Simulation summary

With GGA-PBEsol, we obtain for SiGe (space group P3m1, no. 156) a lattice constant a of 3.924 Å and a lattice constant c of 12.85 Å. Calculations on Cu$_{Be}$ in Cd$_3$BeS$_2$Se$_2$ (space group Cmm2, no. 35) (substitution level 1/4) with r²SCAN yield a lattice constant a of 8.099 Å, a lattice constant b of 8.217 Å, a lattice constant c of 5.771 Å, a mean distance from the doped site to its 4 nearest neighbours of 2.363 Å and a change in volume per atom of 1.085 %. Calculations on Rh substituting for Ni (8-fold site) in IrCo2Ni3Al6 (space group Fmmm) (1 in 6) with GGA-PBE yield a lattice constant a of 5.779 Å, a lattice constant b of 5.779 Å, a lattice constant c of 17.83 Å, a mean distance from the doped site to its 8 nearest neighbours of 2.545 Å and a change in volume per atom of 0.794 %. Calculations on Li6MgF8 (space group Fm-3m) with GGA-PBEsol yield a lattice constant a of 8.162 Å. Calculations on Fe substituting for Al (site 2 of 3) in GaAl6 (space group R-3m) (1 in 24) with GGA-PBEsol yield a lattice constant a of 2.848 Å, a lattice constant c of 47.46 Å, a mean distance from the doped site to its 12 nearest neighbours of 2.767 Å and a change in volume per atom of -2.780 %. With GGA-PBEsol, we obtain for Au$_5$As (gold arsenide) (space group R32, no. 155) a lattice constant a of 5.040 Å, a lattice constant c of 14.09 Å, a density of 17.03 g/cm³, a mean distance to the nearest neighbour of 2.880 Å and a mean distance from As to its 12 nearest neighbours of 2.899 Å. Calculations on CsVF$_4$ (cesium vanadium fluoride) (space group P$\bar{6}$2m, no. 189) with GGA-PBEsol yield a lattice constant a of 9.605 Å, a lattice constant c of 3.893 Å, a density of 4.162 g/cm³, a mean distance to the nearest neighbour of 2.108 Å and a mean distance from V to its 6 nearest neighbours of 1.926 Å. With r²SCAN, we obtain for Cu$_{Li}$ in intermetallic LiPd$_7$ (space group Fm$\bar{3}$m, no. 225) (substitution level 1/4) a lattice constant a of 7.764 Å, a mean distance from the doped site to its 12 nearest neighbours of 2.736 Å and a change in volume per atom of 0.005 %. Calculations on Si$_{Ga}$ (site 1 of 3) in InGa$_3$S$_4$ (indium gallium sulfide) (space group P3m1, no. 156) (substitution level 1/12) with PBE+D3(BJ) yield a lattice constant a of 3.667 Å, a lattice constant c of 15.56 Å, a mean distance from the doped site to its 4 nearest neighbours of 2.275 Å and a change in volume per atom of -0.631 %. With GGA-PBE, we obtain for Al$_5$As$_4$Sb (space group I$\bar{4}$, no. 82) a lattice constant a of 9.216 Å and a lattice constant c of 5.832 Å. Calculations on I$_{S}$ (site 4 of 9) in Hf$_3$Zr$_2$S$_9$Se (space group Cm, no. 8) (substitution level 1/18) with rVV10 yield a lattice constant a of 32.09 Å, a lattice constant b of 3.697 Å, a lattice constant c of 6.040 Å, a mean distance from the doped site to its 3 nearest neighbours of 2.997 Å and a change in volume per atom of 2.889 %. With GGA-PBEsol, we obtain for Cd substituting for In in InAlO3 (space group R32) (1 in 8) a lattice constant a of 5.202 Å, a lattice constant c of 13.60 Å, a mean distance from the doped site to its 6 nearest neighbours of 2.268 Å and a change in volume per atom of 0.362 %. Calculations on W$_{Ta}$ (site 1 of 2) in TaN (tantalum nitride) (space group P6$_3$/mmc, no. 194) (substitution level 1/16) with GGA-PBE yield a lattice constant a of 2.927 Å, a lattice constant c of 11.71 Å, a mean distance from the doped site to its 6 nearest neighbours of 2.191 Å and a change in volume per atom of -0.495 %. With GGA-PBE, we obtain for Se substituting for As in Al4P2AsSb (space group Pm) (1 in 4) a lattice constant a of 7.016 Å, a lattice constant b of 4.055 Å, a lattice constant c of 7.054 Å, a mean distance from the doped site to its 4 nearest neighbours of 2.576 Å and a change in volume per atom of 0.190 %. Calculations on P$_{S}$ in AsSbSTe$_2$ (space group R3m, no. 160) (substitution level 1/7) with GGA-PBEsol yield a lattice constant a of 3.988 Å, a lattice constant c of 28.71 Å, a mean distance from the doped site to its 6 nearest neighbours of 2.806 Å and a change in volume per atom of -0.301 %. Calculations on Ni$_2$Si (nickel silicide) (space group Pnma, no. 62) with GGA-PBEsol yield a lattice constant a of 4.905 Å, a lattice constant b of 3.708 Å and a lattice constant c of 7.005 Å. Experiment gives it a = 5.001, b = 3.727, c = 7.054 Å (powder, Guinier X-ray diffraction, on the paper's own axes). With GGA-PBE, we obtain for Sb$_{Si}$ (site 1 of 2) in Ge$_2$SiN$_4$ (space group Pm, no. 6) (Sb doping level: 16.7%) a lattice constant a of 8.051 Å, a lattice constant b of 3.102 Å, a lattice constant c of 8.025 Å, a mean distance from the doped site to its 4 nearest neighbours of 2.085 Å and a change in volume per atom of 3.089 %. Calculations on vanadium at the titanium position (site 1 of 2) in HfZrTi$_2$N$_4$ (hafnium zirconium titanium nitride) (space group I$\bar{4}$m2, no. 119) (substitution level 1/8) with GGA-PBEsol yield a lattice constant a of 4.389 Å, a lattice constant c of 8.729 Å, a mean distance from the doped site to its 6 nearest neighbours of 2.175 Å and a change in volume per atom of -0.377 %. Calculations on Cd$_6$SSe$_2$Te$_3$ (space group P3m1, no. 156) with GGA-PBEsol yield a lattice constant a of 4.418 Å and a lattice constant c of 21.67 Å. Calculations on Bi$_{Te}$ (site 2 of 3) in Hg$_2$Zn$_4$Se$_3$Te$_3$ (space group P3m1, no. 156) (substitution level 1/9) with GGA-PBEsol yield a lattice constant a of 4.216 Å, a lattice constant c of 21.16 Å, a mean distance from the doped site to its 4 nearest neighbours of 2.656 Å and a change in volume per atom of -0.001 %. With GGA-PBE, we obtain for C$_{N}$ (site 1 of 2) in β-Sn$_3$N$_4$ (C doping level: 6.25%) a lattice constant a of 9.003 Å, a lattice constant c of 3.464 Å, a mean distance from the doped site to its 3 nearest neighbours of 2.125 Å and a change in volume per atom of 1.185 %. Calculations on Si$_{B}$ (site 4 of 4) in ScB$_3$N$_4$ (space group Imm2, no. 44) (Si doping level: 8.33%) with PBE+D3(BJ) yield a lattice constant a of 2.662 Å, a lattice constant b of 25.10 Å, a lattice constant c of 4.426 Å, a mean distance from the doped site to its 3 nearest neighbours of 1.694 Å and a change in volume per atom of -0.906 %. Calculations on K$_2$BiNbO$_6$ (potassium bismuth niobium oxide) (space group Fm$\bar{3}$m, no. 225) with GGA-PBE yield a lattice constant a of 8.248 Å. Calculations on Fe substituting for Co (4-fold site) in Co3O4 (space group Fd-3m) (1 in 12) with GGA-PBE yield a lattice constant a of 8.127 Å, a mean distance from the doped site to its 4 nearest neighbours of 1.942 Å and a change in volume per atom of 0.457 %.